InZnVF6 (space group P312, #149), spins alternating (0001) planes; r2SCAN meta-GGA; unit-cell edge length a 5.356 angstrom; c 5.817 angstrom; ρ 3.966 g/cc; mean nearest-neighbor separation 2.049 angstrom
alpha-As2Te3 (space group C2/m, #12), +3% uniaxial strain along [001]; r2SCAN+D3(BJ); unit-cell edge length a 14.51 angstrom; unit-cell parameter b 3.991 angstrom; c 10.25 angstrom; ρ 5.982 g/cc; mean nearest-neighbor separation 2.699 angstrom; smallest first-neighbour distance of arsenic 2.639 angstrom; vs experiment: As2Te3 (C2/m): a = 14.337, b = 4.015, c = 9.887 Å (powder diffraction, on the paper's own axes); unstrained As2Te3 (monoclinic, C2/m): density = 6.25 g/cm³
Cu2Se3 (space group Cmcm); r2SCAN+rVV10; unit-cell edge length a 6.292 angstrom; unit-cell parameter b 12.80 angstrom; c 5.284 angstrom; ρ 5.681 g/cc; mean nearest-neighbor separation 2.385 angstrom; smallest first-neighbour distance of copper 2.425 angstrom
UAuCu4 (space group F-43m, #216); DFT (PBEsol); unit-cell edge length a 7.019 angstrom; ρ 13.24 g/cc; mean nearest-neighbor separation 2.613 angstrom; smallest first-neighbour distance of uranium 2.912 angstrom; longest center-to-vertex distance in the U coordination polyhedron 3.039 angstrom; vs experiment: a = 7.079 Å (AuBe5 type, annealed 8 days at 727 C, X-ray diffraction)
Br (space group C2/m), at 6 GPa; r2SCAN+D3(BJ); unit-cell edge length a 6.337 angstrom; unit-cell parameter b 3.566 angstrom; c 4.898 angstrom; ρ 5.192 g/cc; mean nearest-neighbor separation 2.340 angstrom; smallest first-neighbour distance of bromine 2.340 angstrom; vs experiment: Br (solid, Cmce) at ambient pressure: density = 4.1 g/cm³ (solidified)
AlBPSb (space group Pm, #6), -2% biaxial strain in the (001) plane; r2SCAN meta-GGA; unit-cell edge length a 6.078 angstrom; unit-cell parameter b 3.648 angstrom; c 6.793 angstrom; ρ 4.202 g/cc; mean nearest-neighbor separation 2.159 angstrom; smallest first-neighbour distance of boron 1.958 angstrom
Mn13Fe3 (space group Amm2, #38), -1.2% biaxial strain in the (100) plane; DFT (PBEsol) (remark: doubtful); unit-cell edge length a 7.095 angstrom; unit-cell parameter b 6.788 angstrom; c 6.923 angstrom; ρ 8.783 g/cc; mean nearest-neighbor separation 2.412 angstrom; smallest first-neighbour distance of manganese 2.405 angstrom
CdSnO2 (space group Pmm2, #25), at 8 GPa; HSE06+D3; unit-cell edge length a 3.706 angstrom; unit-cell parameter b 11.05 angstrom; c 4.400 angstrom; ρ 7.276 g/cc; mean nearest-neighbor separation 2.124 angstrom